Simulation summary

Compound; Space group; Case; Theory; Remark; Result; measured
Ge; No. 227; ordered alloy formed by replacing 1 out of every 8 Ge atoms with Si, charge-neutral Ge7Si cell with P-43m symmetry, sheared on the (111) plane in the [11-2] direction, remaining stresses relaxed to zero; r2SCAN meta-GGA; -; "strain energy at 1.4% shear strain 0.7 meV atom⁻¹; strain energy at 3.5% shear strain 4.2 meV atom⁻¹; strain energy at 7% shear strain 16.0 meV atom⁻¹; strain energy at 10.5% shear strain 34.5 meV atom⁻¹; strain energy at 14% shear strain 58.2 meV atom⁻¹; strain energy at 17.5% shear strain 85.8 meV atom⁻¹"; -
the gas-phase dissociative electron attachment e⁻ + Al(GeH3)Cl2 → AlCl2⁻ + GeH3; -; -; r2SCAN-D4//ωB97X-D3(BJ); not checked against measurements; thermochemical threshold at 0 K 0.69 eV; -
reaction Ru(PhEt)(chd)* → Ru(PhEt)* + chd* on Ru(10-15); -; PhEt: ethylbenzene, chd: 1,3-cyclohexadiene; rev-vdW-DF2; "this method puts whole depositions too far uphill; a bond is so stretched that an adsorbate may be little more than its pieces"; ΔrE for separately adsorbed species -0.82 eV; -
amorphous ternary oxide containing indium and zinc in a mole ratio of 1 to 2; -; "H atom (neighbours Zn at 1.83 Å (which has 3 O), In at 1.95 Å (4 O), In at 2.16 Å (5 O); nearest O at 2.72 and 2.75 Å) at an O vacancy holding one H (charge +1; as H on metal; the missing O was bonded to 2 In and 2 Zn; nearest metals Zn at 1.9 Å, In at 2.1 Å, In at 2.3 Å, Zn at 2.9 Å and Zn at 3.5 Å)"; r2SCAN meta-GGA; "such values missed their lab check, which had only other elements; a learned potential made the glass; the sign means little, as η is near 1"; "C_Q(²H) 0.033 MHz; ηQ 0.90"; -
the gas-phase dissociation MoF4 → MoF3 + F; -; -; ωB97M-V//ωB97X-D3(BJ); not checked against measurements; bond cleavage energy at 0 K 4.49 eV; -
MgNiGe; No. 62; -; DFT (PBEsol); -; "a-axis length 6.4298 angstrom; b-axis length 4.049 angstrom; lattice parameter c 6.8455 angstrom"; a = 6.474, b = 4.072, c = 6.943 Å (orthorhombic TiNiSi type, 300 K, Pnma setting, X-ray diffraction, on the paper's own axes)
neutral complex [Ge(C2H4NO2)(OH)3] in water; -; "trigonal bipyramidal, singlet, ligand bound by 1 O on N and 1 carbonyl O, protonated at amide N; ligand, in any protonation state: acetohydroxamate"; ωB97M-V/SMD//B3LYP-D4 with no outer waters; -; "Ge IAO atomic charge 1.72 e; intrinsic atomic orbital charge on the acetohydroxamate ligand -0.29 e; mean q_IAO per OH ligand -0.48 e; most positive IAO partial charge among the hydrogen atoms 0.411 e"; -
an isolated pair of neutral Xe atoms; -; lowest electronic state found, spin-unrestricted; scalar-relativistic ωB97M-V; unlike r2SCAN's; "net number of unpaired spins at a separation of 0.6 Å 4; net number of unpaired spins at a separation of 1.6 Å 0.00"; -
Pca2_1 Hf0.5Zr0.5O2 (010) slab in vacuum (6 cation layers); -; c-axis polarization, alternating hafnium and zirconium planes, HCl uptake of 1 per 27 Å² per side; r2SCAN+rVV10; not checked against measurements; "average surface M–Cl_2c bond length 2.73 angstrom; mean QTAIM charge of surface Cl with 2 nearest-neighbour cations -0.69 e; average surface M–O_2c bond length 1.94 angstrom; mean QTAIM charge of surface O with 2 nearest-neighbour cations -1.17 e; average surface M–O_4c bond length 2.20 angstrom; mean QTAIM charge of surface O with 4 nearest-neighbour cations -1.36 e"; -
polar orthorhombic (Pca21) ZrO2 with La on 12.5% of the cation sites and Ta on 12.5% of the cation sites; -; zero stress, single Zr24La4Ta4O64 SQS, single domain, axis 1 ∥ long axis, axis 3 ∥ P (fluorite reference); DFT-LDA; not checked against measurements; "piezoelectric stress coefficient e31 -1.77 C/m²; piezoelectric stress coefficient e32 -1.62 C/m²; piezoelectric stress coefficient e15 -0.13 C/m²; piezoelectric stress coefficient e24 1.12 C/m²"; -
CH3O(a) → HCHO(a) + H(a) on the Ni(111) facet; -; -; harmonic transition-state theory on rev-vdW-DF2; this method missed its lab check on barriers; "log10 of the forward rate constant in s⁻¹ at 200 °C 5.1; log10 of the forward rate constant in s⁻¹ at 300 °C 6.4; log10 of the forward rate constant in s⁻¹ at 400 °C 7.4; log10 of the reverse reaction rate per site in s⁻¹ at unit coverages and 300 °C 7.7"; -
P2O5-SiO2 glass with an atomic ratio Si:P of 8:1 (model composition Si32P4O74); -; reaction Si-O + H2O → Si-OH + H-O of one molecule with one Si-O bond, before reaction, molecule next to a 1.62 Å scissile bond chosen as representative, where the attacked silicon has 4 O ligands and the leaving oxygen binds 2 Si at 137° to the bond; r2SCAN+rVV10; the glass is a bond-switching model; "QTAIM charge of the attacked Si center 3.26 e; Bader charge of the leaving oxygen -1.63 e; Bader charge on the O atom of the molecule -1.26 e; q_Bader(transferred H) 0.61 e"; -
the aqueous cleavage of the Ge-O bond of Ge(OH)3-OSiH3 (a cluster model of SiGe's oxide) by H2O2 (keeping its O-O bond); -; 3 further explicit waters, etchant at 1 mol/L, an alternative to the lowest path found, associative path; ωB97M-V/SMD//B3LYP-D4; this method missed its lab check; Δ‡G at 25 °C (greatest increase from the reactants or any preceding local minimum) 73.1 kJ/mol; -
clean monoclinic ZrO2(-111) slab; -; "surface O atom (bonded to 2 Zr, and to Hf of the adsorbate; 0.1 Å above the adsorbate-free surface's top heavy atom) beside intact adsorbed Hf(NEtMe)4, 0.75 nm⁻² coverage"; r2SCAN ΔSCF on r2SCAN+rVV10 geometries; its lab check passed, but had no case like this; "O 1s BE (vs. E_vac of the adsorbate-free surface, one-point calibration to experiment) 534.58 eV; EB(O 1s) − EB(substrate O 1s) -0.57 eV; O 1s core-level shift excluding final-state screening, relative to the same line of the substrate -0.60 eV; final-state contribution to the O 1s core-level shift relative to the substrate peak 0.03 eV"; -
CH3N(CH)NH2 adsorbed on the W(110) surface; -; -; RPBE//rev-vdW-DF2; the same calculation in rev-vdW-DF2 missed its lab check; formation energy w.r.t. CH4(g) + NH3(g) + H2(g) 3.06 eV; -
oxidation of Ge(OH)3–SiH3 (SiGe model cluster) at the Ge–Si bond by CH3COOOH(aq); -; stepwise oxidation mechanism, 3 additional explicit waters, etchant concentration 1 mol/L; r2SCAN-D4/SMD//B3LYP-D4; "this method missed its lab check; ωB97M-V's barriers for Ge and SiGe are far above those from measured etch rates"; "Δ‡G at 25 °C (greatest increase from the reactants or any preceding local minimum) 61.8 kJ/mol; log10 of the pseudo-first-order Eyring rate constant per bond in s⁻¹ at 25 °C and 1 mol/L etchant 2.0"; -